{"compound": "AlTi4N3", "space_group": "P6_3/mmc, #194", "system": "-1% biaxial strain in the (0001) plane", "method": "GFN1-xTB (tight binding)", "elastic strain energy [meV atom⁻¹]": 2.354, "mean in-plane normal stress in the tension-positive convention [GPa]": -3.845}
{"compound": "TiMoN2", "space_group": "P4/mmm, #123", "system": "on the lattice of ZrTiN2", "method": "LAK", "electronic DOS in a window of about ±0.2 eV centered on the Fermi energy [states/eV per atom]": 0.695, "average electron speed at the Fermi level [10⁵ m/s]": 4.662}
{"compound": "Ni4CoSi10", "space_group": "C2/m, #12", "method": "DFT (PBEsol)", "cell volume per atom [A^3/atom]": 12.8}
{"compound": "PbBi2ZrO6", "space_group": "I-42m", "method": "SevenNet-l3i5 (machine-learned potential)", "softest optical mode frequency at q = 0 (negative if unstable) [cm-1]": -258.9}
{"compound": "Pd5Ca", "space_group": "P6/mmm, #191", "measured": "a = 5.147, c = 4.224 Å (diffraction)", "method": "DFT (PBEsol)", "a [Å]": 5.257, "lattice parameter c [Å]": 4.385, "calculated density [g/cc]": 9.053, "mean nearest-neighbor separation [Å]": 2.709, "shortest center-to-vertex distance in the Ca coordination polyhedron [Å]": 3.035, "maximum first-shell bond length around calcium [Å]": 3.423}
{"compound": "L12 Pt3Ag", "system": "-4.5% uniaxial strain along [001], other dimensions held", "method": "DFT (r2SCAN)", "mean nearest-neighbor separation [Å]": 2.746, "shortest center-to-vertex distance in the Ag coordination polyhedron [Å]": 2.746, "maximum first-shell bond length around silver [Å]": 2.809}
{"compound": "wurtzite zinc monosulfide", "space_group": "P6_3mc, #186", "measured": "C44 28.6 GPa", "method": "PET-MAD-S 1.6 (machine-learned potential)", "elastic stiffness c44 [GPa]": 27.85}
{"compound": "InCuCl4", "space_group": "P2/m, #10", "method": "PBE+D3(BJ)", "effective mass of electrons [m_e]": 0.56}